DFT results

When VMnIrNi (space group Pmmm) (-1% uniaxial strain along [100]) is calculated with PBEsol+SOC (remark: doubtful), the density of states within about 0.2 eV of the Fermi energy is 0.941 states/eV per atom, the max. atomic spin moment ms is 2.439 μ_B and the magnitude of the largest atomic orbital magnetic moment is 0.033 μ_B. We ran r2SCAN+D3(BJ) on PtSn2S4Se2 (space group C2/m) (+0.5% biaxial strain parallel to (100)) and found that its a-axis length is 12.99 angstrom, its b lattice parameter is 3.702 angstrom, its unit-cell edge length c is 8.893 angstrom, its crystallographic density Dx is 5.797 g/cm^3, its mean distance to the closest neighbouring atom is 2.483 angstrom and its shortest S nearest-neighbour distance is 2.386 angstrom. When cubic trihafnium tetranitride is calculated with DFT-LDA, the V/N is 10.3 Å³/atom. Measurements on it find a volume of 10.75 Å³/atom (diffraction). We ran DFT (PBEsol) on Ni2SiO4 (dinickel orthosilicate) (space group Fd-3m) and found that its frequency of the lowest Γ-point optical mode (negative values denote imaginary frequencies) is 162.8 cm⁻¹.